Simulation summary

| Formula | Symmetry | System | Method | Remark | Result | measured |
|---|---|---|---|---|---|---|
| MoSTe | R3m | two-dimensional crystal, 2-layer stack | LDA | doubtful | electron affinity 6.05 eV | - |
| alpha-arsenic tritelluride(100) surface | C2/m | film thickness 20.9 Å | HSE06@PBE | - | computed smallest direct gap 0.954 eV | bulk As2Te3 (C2/m): band gap = 0.43 eV |
| M'-type yttrium tantalate(010) surface | - | film thickness 5.5 Å | PBE | - | surface energy 0.53 J/m² | - |
| cubic titanium hydride(111) surface | - | film thickness 17.9 Å | PBE | - | distance between the film's outermost nuclei 17.07 Å; shortest distance between two atoms 1.893 Å | - |
| NaCoZr2F11 | C2/m | - | LDA+U | - | largest spin moment on one atom 2.696 μB | - |
| Cu2O | Pn-3m | (111) surface, 4.9 Å film | PBEsol | - | computed smallest direct gap 0.805 eV | bulk Cu2O (cuprite, Pn-3m): band gap = 2.2 eV |
| ReWMo2P4As4 | P1 | - | MACE-MPA-0 (machine-learned potential) | - | shear modulus (Hill average) 85.29 GPa; Young's modulus (Hill average) 216.9 GPa; highest zone-centre vibration of the computed cell 339.9 cm⁻¹; energy of mixing from WMoP2As2 and ReMoP2As2 in the Cm structure -1.455 meV/atom; Poisson's ratio (Hill average) 0.272; longitudinal speed of sound in a polycrystal 5.592 km/s | - |
| vulcanite copper monotelluride | - | two-dimensional crystal, 2-layer stack | LDA | - | work function 4.80 eV | - |
| CoPtNi | P3m1 | - | r²SCAN | doubtful: it includes the strain energy of another functional's geometry | formation energy -0.01 eV per atom | - |
| HfZr2Ti3N6 | P1 | neutral N vacancy (next to 1 Hf, 3 Ti and 2 Zr), 36-atom cell | PBEsol | - | density of states within about 0.4 eV of the Fermi level 0.389 states/eV per atom | - |
| Sn6MgZnO8 | P1 | - | HSE06 | doubtful: it includes the strain energy of another functional's geometry | energy of mixing from Sn3ZnO4 and Sn3MgO4 in the P-1 structure -0.418 meV/atom | - |
| alpha-PtO2 | P-3m1 | sheet, 4 layers | PBEsol | - | ionization energy 7.13 eV | - |
| Sc2AlGaO6 | R3 | - | LAK | doubtful | electron effective mass 2.80 electron masses | - |
| NaLi2H3 | P-3m1 | - | PBEsol | - | lattice constant a 3.028 Å; lattice constant c 7.432 Å; density 1.122 g/cm³; mean distance to the nearest neighbour 2.113 Å; shortest distance between two atoms 2.079 Å | - |
| rutile tungsten dioxide(100) surface | - | film thickness 7.5 Å | revPBE | - | work function 5.77 eV | WO2 (P21/c): work function = 4.95 eV |
| CoNi2Si6 | I4/mmm | - | r²SCAN | - | volume 12.7 Å³ per atom | - |